| compound | symmetry | case | theory | result | experiment |
|---|---|---|---|---|---|
| B11 TiAg | P4/nmm | - | PBEsol | unit-cell parameter a 2.867 Å; lattice constant c 8.078 Å; theoretical density 7.787 g cm⁻³; average nearest-neighbor distance ⟨dNN⟩ 2.815 Å; shortest Ag nearest-neighbour distance 2.867 Å; longest Ag bond length in the first coordination shell 2.899 Å | a = 4.11 Å (tP4) |
| InNb3 | Pm-3n, #223 | - | SevenNet-l3i5 (machine-learned potential) | atomic volume 19 Å^3/atom | volume 18.64 Å³/atom (diffraction) |
| TiAgGa2 | I-4m2 | - | r2SCAN | elastic constant C13 76.75 GPa; elastic constant C33 150.3 GPa; elastic constant C44 38.84 GPa; direction-averaged Drude plasma frequency 4.990 eV; ħω_p,ab 4.494 eV; free-carrier plasma energy in the c direction 5.857 eV | - |
| zinc-blende boron monophosphide | F-43m, #216 | ε = +2% along [111], all other strain components zero | HSE06@PBE | calculated lowest direct band-gap energy E_dir 3.980 eV | BP (F-43m): smallest direct gap 4.25 eV (film, photo- and electroreflectance) |
| AlN (aluminium nitride) | - | ε_biax = +1% in the (0001) plane | LDA | atomic volume 10 Å^3/atom | unstrained AlN (P63mc): volume 10.43 Å³/atom (diffraction) |
| B2 LuZn | Pm-3m | - | PBEsol | elastic constant C44 58.94 GPa; Voigt-Reuss-Hill Poisson ratio ν_VRH 0.265; longitudinal sound speed in the polycrystalline material 3.647 km/s; S-wave velocity of the polycrystalline material 2.062 km/s; elastic-constant Debye temperature TD 250.4 K | - |
| calcite-type cadmium(II) carbonate | - | P = 3 GPa | PBEsol | atomic volume 11 Å^3/atom | CdCO3 (R-3c) at ambient pressure: volume 11.39 Å³/atom (diffraction) |
| zinc-blende GaAs | F-43m | +3% uniaxial strain along [001], other dimensions held | PBE0 | calculated lowest direct band-gap energy E_dir 1.605 eV | unstrained GaAs (sphalerite, F-43m): band gap 1.43 eV (at Γ) |